DFT results

## Ca4O2(CO4) in P-3
DFT (r2SCAN) results
cell volume per atom: 13.2 Å³ per atom

## Tl2CdO2 in R-3m
HSEsol results
cell volume per atom: 19.6 Å³ per atom

## LiAs3O8 in P21/c
HSEsol results
cell volume per atom: 8.9 Å³ per atom

## Na2Sr7O8 in P-3m1
r²SCAN+rVV10 results
cell volume per atom: 16.4 Å³ per atom

## ZnAl2P2S in Pmn21
DFT (r2SCAN) results
cell volume per atom: 20.2 Å³ per atom

## BiZnO2Cl in P4mm
DFT (r2SCAN) results
cell volume per atom: 17.9 Å³ per atom

## ThAg35 in P-6m2
DFT (r2SCAN) results
cell volume per atom: 17.8 Å³ per atom

## Re6C3N in P-6m2
DFT (r2SCAN) results
cell volume per atom: 11.1 Å³ per atom

## GeSi4As in R-3m
r²SCAN+D4 results
cell volume per atom: 20.1 Å³ per atom

## ZrIrZn in Cmcm
DFT (LDA) results
cell volume per atom: 16.0 Å³ per atom

## Ti2CN in P4/nmm
DFT (r2SCAN) results
cell volume per atom: 9.8 Å³ per atom

## CaRhPdSi in Cmcm
DFT (r2SCAN) results
cell volume per atom: 18.2 Å³ per atom

## Zr10Pb3B16 in P-6m2
DFT (r2SCAN) results
cell volume per atom: 12.8 Å³ per atom

## Sn(SO4)2 in Pc
hybrid DFT (HSE06) results
cell volume per atom: 13.6 Å³ per atom

## MgCdGe2N4 in P21
HSE06+D3 results
cell volume per atom: 12.1 Å³ per atom

## MnPd4 in I4/m
DFT (r2SCAN) results
cell volume per atom: 14.9 Å³ per atom

## TeO3 in Fd-3m
hybrid DFT (HSE06) results
cell volume per atom: 15.6 Å³ per atom
lab value: TeO3 (R-3c): volume 11.35 Å³/atom (diffraction)

## Re5B6 in P63/mmc
DFT (PBEsol) results
cell volume per atom: 10.1 Å³ per atom

## KSr2Ni5Ge5 in P4/mmm
r²SCAN+rVV10 results
cell volume per atom: 19.8 Å³ per atom

## In3AsTe3 in Cm
r²SCAN+rVV10 results
cell volume per atom: 33.5 Å³ per atom

## CuHfRuNb7O21 in P1
DFT (r2SCAN) results
cell volume per atom: 11.1 Å³ per atom

## Rb2CdO2 in Cm, no spin
DFT (r2SCAN) results
cell volume per atom: 23.0 Å³ per atom

## RhCu3H in P3m1
DFT (r2SCAN) results
cell volume per atom: 10.2 Å³ per atom

## LiP3 in Pmn21
r²SCAN+rVV10 results
cell volume per atom: 19.3 Å³ per atom